First-principles data

Ag$_{2}$SnSeS$_{2}$ [Cc, no. 9]
functional: DFT-PBE
calculated bandgap energy: 0.00 eV

γ-manganese oxyhydroxide [P2$_{1}$/c, no. 14]
functional: DFT-r2SCAN
atomic volume: 8.4 Å³/atom
experimental value: volume 8.45 Å³/atom (diffraction)